Computed values

formula  symmetry  system  method  volume [Å³/atom]  expt.
Fe2Ni  #69  -  SevenNet-l3i5 (machine-learned potential)  11.6  -
LuZrNO2  #51  -  r²SCAN  13.8  -
B3 AgCl  -  uniaxial [110] strain of +3%  PET-OMAD-S (machine-learned potential)  25.5  unstrained AgCl (Fm-3m): volume = 21.33 Å³/atom (diffraction)
NiAl  #198  -  GGA-PBE  12.4  NiAl (Pm-3m): volume = 11.96 Å³/atom (diffraction)